Computed values

Formula & Symmetry & Case & Functional & Remark & Highest zone-center phonon [cm⁻¹] & experimental value \\
\hline
ScIn2GaO6 & No. 146 & - & DFT (PBE) & without LO-TO splitting & 610 & - \\
tetragonal perovskite lead titanate & - & (001) biaxial strain, ε = +2.4% & DFT (PBEsol) & doubtful; without LO-TO splitting & 603 & unstrained PbTiO3 (tetragonal, P4mm): highest zone-centre phonon = 794 cm⁻¹ (single crystal, A1(LO3) mode, Raman) \\
zinc-blende ZnS & - & - & DFT (PBEsol) & without LO-TO splitting & 280 & highest zone-centre phonon = 277 cm⁻¹ (Raman scattering at room temperature) \\
wurtzite indium nitride & - & -2.25% equibiaxial strain in (10-10), other strain components zero & GFN1-xTB (tight binding) & without LO-TO splitting & 454 & InN (F-43m): highest zone-centre phonon = 457 cm⁻¹ (film, Raman scattering) \\
ZrPI & - & sheet, +1% biaxial strain in its plane & DFT-LDA & without LO-TO splitting & 321 & - \\
L10 TiGa & P4/mmm & -1.2% biaxial strain in the (001) plane & r2SCAN meta-GGA & without LO-TO splitting & 272 & - \\
TaTiSi2 & Cmmm & - & DFT (PBE) & without LO-TO splitting & 374 & - \\
BaFe2P2Br2 & No. 12 & - & MACE-MPA-0 (machine-learned potential) & without LO-TO splitting & 392 & - \\
YNbCoAu & No. 38 & - & SevenNet-l3i5 (machine-learned potential) & without LO-TO splitting & 201 & - \\
ZnHg3Te4 & No. 8 & - & Stillinger-Weber (force field) & without LO-TO splitting & 254 & - \\
RbYF4 & No. 166 & lattice fixed to that of KYF4 & DFT (PBEsol) & without LO-TO splitting & 486 & - \\
TiNbCN & No. 123 & - & DFT (PBEsol) & without LO-TO splitting & 610 & - \\
InTe (indium monotelluride) & No. 194 & - & rev-vdW-DF2 & without LO-TO splitting & 197 & - \\
Al3InP4 & No. 215 & (001) biaxial strain, ε = +0.5% & GFN1-xTB (tight binding) & without LO-TO splitting & 359 & - \\
GeC7 & No. 215 & - & DFT (PBE) & without LO-TO splitting & 1190 & - \\
Al2PAs & No. 160 & - & DFT-LDA & without LO-TO splitting & 427 & - \\
Ba2ZrTiO6 & No. 99 & -3% equibiaxial strain in (110), other strain components zero & DFT (PBEsol) & without LO-TO splitting & 824 & - \\
ZnSnO2 & No. 99 & - & PBEsol+D3 & without LO-TO splitting & 525 & - \\
GaPb2BiO6 & No. 225 & - & DFT (PBE) & without LO-TO splitting & 653 & - \\
ZnSnO3 (zinc metastannate) & No. 13 & - & r2SCAN meta-GGA & without LO-TO splitting & 685 & - \\
wurtzite boron phosphide & No. 186 & +1% equibiaxial strain in (0001), other strain components zero & SCAN & without LO-TO splitting & 805 & unstrained BP (zinc blende, F-43m): highest zone-centre phonon = 794 cm⁻¹ (300 K, Raman scattering) \\
Ba2BiNbO6 & P4/mmm & - & MACE-MPA-0 (machine-learned potential) & without LO-TO splitting & 672 & - \\
CdGeO3 (cadmium metagermanate) & No. 167 & (0001) biaxial strain, ε = -1% & DFT (PBEsol) & without LO-TO splitting & 742 & - \\
Sb2Te3 (antimony telluride) & No. 166 & P = 3 GPa & CHGNet 0.3.0+D3(BJ) (machine-learned potential) & without LO-TO splitting & 153 & Sb2Te3 (rhombohedral, R-3m) at ambient pressure: highest zone-centre phonon = 165 cm⁻¹ (Raman spectroscopy) \\
alpha-gallium & - & (001) biaxial strain, ε = -3% & DFT (PBEsol) & without LO-TO splitting & 251 & unstrained Ga (Cmce): highest zone-centre phonon = 246 cm⁻¹ (Raman scattering) \\
BiTeCl (bismuth tellurochloride) & No. 186 & +1.5% [0001] uniaxial strain & DFT-LDA & without LO-TO splitting & 195 & - \\
Sn2Pb3Si3 & P3m1 & - & DFT (PBEsol) & without LO-TO splitting & 513 & - \\
LaYO3 (lanthanum yttrium oxide) & No. 164 & +1% equibiaxial strain in (10-10), other strain components zero & DFT (PBEsol) & without LO-TO splitting & 535 & - \\
In2Ga2Al3P7 & I-4m2 & - & SevenNet-l3i5 (machine-learned potential) & without LO-TO splitting & 412 & - \\
SiC (silicon carbide) & No. 156 & (0001) biaxial strain, ε = -0.75% & DFT (PBE) & without LO-TO splitting & 916 & unstrained SiC (3-layer polytype, F-43m): highest zone-centre phonon = 795 cm⁻¹ (Raman) \\
WGe2SiO8 & No. 143 & - & SevenNet-0 (machine-learned potential) & without LO-TO splitting & 1018 & - \\
BN (boron nitride) & No. 42 & +2% axial strain along [010] at fixed cross-section & GFN1-xTB (tight binding) & without LO-TO splitting & 1255 & unstrained BN (hexagonal, AA' stacking, P63/mmc): highest zone-centre phonon = 1366 cm⁻¹ (Raman spectroscopy) \\